Simulation summary

| crystal | space group | system | experiment | functional | remark | result |
|---|---|---|---|---|---|---|
| ordered PbSe0.75Te0.25 | R-3m, No. 166 | - | - | PBEsol | doubtful | me* 0.11 mₑ |
| tetragonal strontium stannate | I4/mcm, No. 140 | at 7.5 GPa | SrSnO3 (Pnma) at ambient pressure: volume = 13.13 Å³/atom (diffraction) | PBE | - | volume per atom 13 Å3/atom |